Calculations on a (110)-oriented zinc-blende tin carbide surface (slab thickness 7.1 Å, H-passivated) with HSE06@PBE yield a calculated band gap E$_{g}$ of 2.9 eV.
Calculations on the (11$\bar{2}$0) surface plane of trigonal diniobium carbide (Nb$_{2}$C) (P$\bar{3}$m1, no. 164) (6.3-Å-thick slab) with GGA-PBEsol yield a calculated band gap E$_{g}$ of 0.0 eV. As measured, bulk NbC0.5 (alloy, orthorhombic) has a band gap of 0 eV (a metal, no gap).
With HSE06, we obtain for rhombohedral Cd$_{4}$Hg$_{4}$Te$_{3}$SSe$_{4}$ (R3m, no. 160) a calculated band gap E$_{g}$ of 0.3 eV.
Calculations on a (100)-oriented orthorhombic ordered GaP$_{0.4}$As$_{0.6}$ surface (Imm2, no. 44) (3.9-Å-thick slab) with HSE06@PBE yield a calculated band gap E$_{g}$ of 2.4 eV. As measured, bulk GaP0.4As0.6 (alloy, F-43m) has a band gap of 1.91 eV (300 K).
With PBE+D3, we obtain for the (111) surface of Li2O (Fm-3m) (5.3 Å film) a calculated band gap E$_{g}$ of 3.1 eV. As measured, bulk Li2O (Fm-3m) has a band gap of 8.0 eV (single crystal).
With HSE06@PBE, we obtain for the (111) surface of K2PdCl6 (Fm-3m) (11.5 Å film) a calculated band gap E$_{g}$ of 2.5 eV.
Calculations on a (11$\bar{2}$0)-oriented trigonal MgIn$_{2}$HfO$_{6}$ surface (P$\bar{3}$m1, no. 164) (3.5-Å-thick slab) with HSE06@PBE yield a calculated band gap E$_{g}$ of 3.6 eV.
With HSE03, we obtain for triclinic Li$_{6}$Sb$_{2}$Se$_{3}$S$_{3}$ (P1, no. 1) a calculated band gap E$_{g}$ of 2.4 eV.
Calculations on cubic magnesium oxide (MgO) (Fm$\bar{3}$m, no. 225) with GW (G0W0@PBEsol) yield a calculated band gap E$_{g}$ of 6.9 eV. Experimentally, it has a band gap of 7.8 eV (rock-salt, approximate).
Calculations on a (100)-oriented orthorhombic PbGeSSe surface (Pmn2$_{1}$, no. 31) (8.0-Å-thick slab) with GLLB-SC yield a calculated band gap E$_{g}$ of 1.9 eV.
With PBE0@PBE, we obtain for a (11$\bar{2}$0)-oriented slab of ordered Hg$_{0.4}$Zn$_{0.6}$S (around 8 Å in thickness, indices relative to the ordered structure's axes, outermost S exchanged for Te) a calculated band gap E$_{g}$ of 3.1 eV.
Calculations on a sheet of Si2Ge2H with r²SCAN yield a calculated band gap E$_{g}$ of 0.9 eV.